DFT results

Compound, Symmetry, System, Method, Remark, Result, observed
cesium indium bromide CsInBr3, "Imm2, orthorhombic", -, PBEsol, -, volume per atom 43.3 Å^3/atom, -
Ba2ScRuO6, Fm-3m, -, HSEsol, not the ground state, calculated energy band gap 1.73 eV, -
calcium vanadium oxide Ca2VO3, "Immm, orthorhombic", -0.8% uniaxial strain along [010], r2SCAN, -, highest zone-center phonon frequency of the computed cell 513.1 cm⁻¹; highest spin moment of any atom 2.334 Bohr magnetons; energy relative to the unstrained structure 0.678 meV atom⁻¹; tension-positive uniaxial stress -2.253 GPa, -
α-cobalt metal, "P63/mmc, hexagonal", +2% uniaxial strain along [1-100], PBEsol, -, volume per atom 10.5 Å^3/atom, unstrained Co (P63/mmc): volume = 11.07 Å³/atom (diffraction)
PtPb2 intermetallic, "Fm-3m, cubic", on the lattice of PtIn2, r2SCAN, -, average distance from each atom to its closest neighbor 2.774 angstrom; average distance from the Pb site to its 4 nearest neighbors 2.774 angstrom, -
W2IrRu intermetallic, "P4/mmm, tetragonal", -, HSE06, -, mean density of states in a window of roughly ±0.2 eV centred on EF 0.495 states/eV per atom; mean magnitude of the group velocity on the Fermi surface 8.126 10⁵ m/s, -
Ag2 Ge1 Hg1 Se2 Te2, "Fmm2, orthorhombic", -3% uniaxial strain along [100], PET-MAD-S 1.6 (machine-learned potential), -, wavenumber of the lowest-lying optical phonon at the Brillouin zone centre (negative if imaginary) 18.92 cm⁻¹, -
potassium strontium iodide KSrI3, "Cmcm, orthorhombic", -, HSE06, -, calculated energy band gap 4.80 eV, -
ordered In0.5Ga0.5N, "P3m1, trigonal", at 3 GPa, PBEsol, without LO-TO splitting, highest Γ-point phonon frequency 663 cm⁻¹, -
zinc monosulfide, "P42/mnm, tetragonal", -, r2SCAN, -, volume per atom 20.6 Å^3/atom, "ZnS (4-layer polytype, P63mc): volume = 19.81 Å³/atom (diffraction)"
LaPt3B, P4mm, -, r2SCAN+D3(BJ)-ATM, -, mean density of states in a window of roughly ±0.2 eV centred on EF 0.124 states/eV per atom, -
Sc2TiZn6, P6/mmm, -, PBEsol+SOC, -, net spin moment 0.07 μ_B/atom, -
ferroelectric LiNbO3, R3c, -, PBEsol, without LO-TO splitting, highest Γ-point phonon frequency 877 cm⁻¹, "LiNbO3 (R-3): highest zone-centre phonon = 738 cm⁻¹ (powder, Raman scattering)"
MgHg3S2SeTe, Cm, -, HISS, -, average electron effective mass 0.10 m_e, -
Al3 Cu1 Ni1 Y3 Zn1, "P-6, hexagonal", -, PET-OMat-S (machine-learned potential), without LO-TO splitting, highest Γ-point phonon frequency 280 cm⁻¹, -
iridium cobalt silicide IrCoSi2, "P21, monoclinic", -, PBEsol, -, wavenumber of the lowest-lying optical phonon at the Brillouin zone centre (negative if imaginary) 114.5 cm⁻¹, -